* ordered Cs₀.₅K₀.₅H (space group P6₃/mmc, #194): r²SCAN+rVV10 E_f -0.29 eV atom⁻¹
* UAsS (space group P4/nmm, #129): r²SCAN+rVV10 calculated bandgap energy 0.00 eV; vs expt.: band gap = 0 eV (a metal, no gap)
* o-LiMnO₂, transition: Néel: r²SCAN+U linear response mean-field T_N from linear-response exchange constants 335 K, Curie-Weiss temperature from linear response -361 K, magnon bandwidth from linear-response theory 47 meV, magnon velocity v_m calculated by the linear-response method 22.4 km s⁻¹
* Ca₃Al₂Ir₂O₁₂ (space group P1, #1): r²SCAN+rVV10 density 6.00 g cm⁻³, energy relative to competing phases 44 meV atom⁻¹, cohesion energy 5.62 eV atom⁻¹
* ordered NbBr₂.₅Cl₁.₅ (space group Cc, #9): HSE06 hybrid DFT calculated min. direct gap 1.45 eV
* Fe2VF6 (space group P42/mnm): r²SCAN+rVV10 average volume per atom 12.0 Å³/atom
* Ba₂YbWO₆ (space group Fm3̄m, #225): r2SCAN meta-GGA magnetic moment per atom 0.00 μB per atom
* MgZnSb (space group Pnma, #62): GGA-PBE calculated bandgap energy 0.00 eV